tachyhydrite (CaMg2Cl6·12H2O): theory against experiment

Volume: calculated: r²SCAN+rVV10 10.96 Å³/atom | measured: 11.38 Å³/atom (diffraction)
Density: calculated: r²SCAN+rVV10 1.74 g/cm³ | measured: 1.66 g/cm³ (tachyhydrite); 1.67 g/cm³ (tachyhydrite)